How well do first-principles methods describe Sr2RhO4 (I41/acd)?

Debye temperature. Calculations give 437 K with r2SCAN. Measurements give 440 K (roughly, from the low-temperature heat capacity, on a single crystal).